Computed values

Compound & Symmetry & Case & experiment & Method & Volume [Å³ per atom] \\
\hline
chalcopyrite LiInS2 & - & - & LiInS2 (Pna21): volume = 22.43 Å³/atom (diffraction) & r²SCAN & 22.8 \\
Ba2RuH6 & Fm-3m & - & - & r²SCAN & 14.4 \\
Sr3Ca2SnS6 & P1 & - & - & r²SCAN & 25.9 \\
hexagonal H2Si2O3 & P6mm, no. 183 & - & H2Si2O3 (R-3): volume = 12.79 Å³/atom (100 K, diffraction) & r²SCAN+rVV10 & 15.7 \\
Pr6O7Se2 & P31m & - & - & r²SCAN & 19.8 \\
hexagonal Sr3CoN3 & P63/m, no. 176 & - & - & r²SCAN & 18.9 \\
SrIn2O4 & Pnma & - & volume = 13.10 Å³/atom (diffraction) & r²SCAN & 13.3 \\
tetragonal BaPb4Se5 & I4/mmm, no. 139 & - & - & r²SCAN+rVV10 & 30.5 \\
orthorhombic TiGe & Pnma, no. 62 & NSP calculation & - & r²SCAN+rVV10 & 15.8 \\
monoclinic Tl2Hg3S4 & C2/c, no. 15 & - & volume = 25.07 Å³/atom (293 K, diffraction) & r²SCAN+rVV10 & 25.4 \\
EuNbN2 & R-3m & - & - & r²SCAN & 12.8 \\
cubic MgAuIn & F-43m, no. 216 & - & - & GGA-PBE & 23.2 \\
Li2CaTiO4 & I-42m & - & - & r²SCAN & 11.1 \\
Tl2Sn3Se3Cl2 & Imm2 & - & - & rev-vdW-DF2 & 29.0 \\
tetragonal Pb2C & P42/mnm, no. 136 & - & - & rev-vdW-DF2 & 23.5 \\
orthorhombic Nd3Bi7 & Cmmm, no. 65 & - & - & r²SCAN+rVV10 & 30.7 \\